DFT results

ordered Cd<sub>0.8</sub>Mg<sub>0.2</sub>Se (I-4m2) was studied in GGA-PBEsol, where its V/N equals 27.7 Å3/atom.
Within HSE06, InGa<sub>3</sub>Sb<sub>2</sub>As<sub>2</sub> (R3m) is found to have a V/N of 27.3 Å3/atom.
Within AFQMC, rock-salt SrO (Fm-3m) is found to have a V/N of 17.1 Å3/atom. As measured, it has a volume of 17.18 Å³/atom (diffraction).
Within optB88-vdW, SnSeS<sub>4</sub> (P2/m) is found to have a V/N of 22.6 Å3/atom.
La<sub>3</sub>CoSn (Pm-3m) (+0.8% (111) biaxial strain) was studied in OFR2, where its V/N equals 28.9 Å3/atom.
Within GGA-PBEsol, HfSiO<sub>4</sub> (hafnium orthosilicate) (P2<sub>1</sub>/m) is found to have a V/N of 10.5 Å3/atom. When HfSiO4 (I41/amd) is measured, the volume is 10.73 Å³/atom (diffraction).
Within SevenNet-0 (machine-learned potential), Hf2PtH2 (I4/mmm) is found to have a V/N of 13.1 Å3/atom.
Within r²SCAN, SmBi2O4Cl (P4/mmm) (remark: doubtful: the cell isn't fully relaxed) is found to have a V/N of 17.1 Å3/atom. Measurements on SmBi2O4Cl (P4/mmm) find a volume of 16.90 Å³/atom (diffraction).
AgPbInS<sub>3</sub> (Cm) was studied in GGA-PBEsol, where its V/N equals 26.3 Å3/atom.
Within LDA, Rb2AgTeH (P4/mmm) is found to have a V/N of 27.2 Å3/atom.
Within rMS-RPBEl, Mo<sub>2</sub>N (dimolybdenum nitride) (P-31m) is found to have a V/N of 12.2 Å3/atom. When Mo2N (I41/amd) is measured, the volume is 11.76 Å³/atom (diffraction).
Within r²SCAN, YIn<sub>3</sub>N<sub>4</sub> (P-43m) is found to have a V/N of 16.2 Å3/atom.
Within MACE-MPA-0 (machine-learned potential), BaOsAsO<sub>6</sub> (P312) (remark: not the ground state) is found to have a V/N of 15.1 Å3/atom.
Within r²SCAN+D3(BJ)-ATM, ZnIn2GeO6 (P-3m1) is found to have a V/N of 12.4 Å3/atom.
Within PET-OMAD-S (machine-learned potential), Ti2TaMo3 (Cmmm) (-1% uniaxial strain along [100]) is found to have a V/N of 15.6 Å3/atom.
WRu5Si4 (P4/mmm) was studied in AM05, where its V/N equals 12.6 Å3/atom.
Mn<sub>2</sub>GaC MAX phase (P6<sub>3</sub>/mmc) was studied in MS1, where its V/N equals 11.2 Å3/atom.
Within GGA-PBEsol, MgZrZn<sub>2</sub> (P4/mmm) is found to have a V/N of 17.3 Å3/atom.
Within rMS-RPBEl, K<sub>2</sub>CN<sub>2</sub> (potassium carbodiimide) (C2/m) is found to have a V/N of 19.9 Å3/atom.
Ba<sub>2</sub>ZnGe (Amm2) was studied in PBEsol+D3(BJ), where its V/N equals 30.6 Å3/atom.
Within GGA-PBEsol, ZrTiPt<sub>2</sub>Si<sub>2</sub> (P-4m2) (-1.5% (001) biaxial strain) is found to have a V/N of 17.4 Å3/atom.
Within PET-MAD-S 1.6 (machine-learned potential), NaSrAs (F-43m) is found to have a V/N of 31.1 Å3/atom. Experimentally, NaSrAs (P-62m) has a volume of 27.04 Å³/atom (diffraction).
Within SevenNet-l3i5 (machine-learned potential), SrAuSn (P4/nmm) is found to have a V/N of 29.3 Å3/atom. When SrAuSn (Pnma) is measured, the volume is 25.91 Å³/atom (diffraction).
ordered Mg<sub>0.25</sub>Hg<sub>0.75</sub>O (P-4m2) was studied in r²SCAN, where its V/N equals 16.1 Å3/atom.
Within GGA-PBEsol, Cs2CaCd2S4 (C2/m) (-2.4% uniaxial strain along [100]) is found to have a V/N of 27.6 Å3/atom.
Within HSE06, MnCu2Sb (Fm-3m) is found to have a V/N of 16.2 Å3/atom.
Nb<sub>2</sub>AuC (P6<sub>3</sub>/mmc) was studied in TPSS, where its V/N equals 15.1 Å3/atom.
Sc3AlN4 (Pm-3m) (+1.5% biaxial strain in the (001) plane) was studied in rMS-RPBEl, where its V/N equals 11.3 Å3/atom.
Within HSEsol, Li<sub>3</sub>Sn (Fm-3m) (P = 3 GPa) is found to have a V/N of 15.8 Å3/atom.
ScPdAu<sub>4</sub> (C2/m) was studied in PET-OMAD-S (machine-learned potential), where its V/N equals 16.7 Å3/atom.
As<sub>4</sub>Se<sub>3</sub> (tetraarsenic triselenide) (R-3m) was studied in LDA (remark: doubtful: it relaxed to a cell whose proportions differ from the given one's by over 8%), where its V/N equals 21.2 Å3/atom.
Within PET-MAD-S 1.6+D3(BJ) (machine-learned potential), Hf<sub>2</sub>PtS<sub>5</sub>Se (P3m1) is found to have a V/N of 21.4 Å3/atom.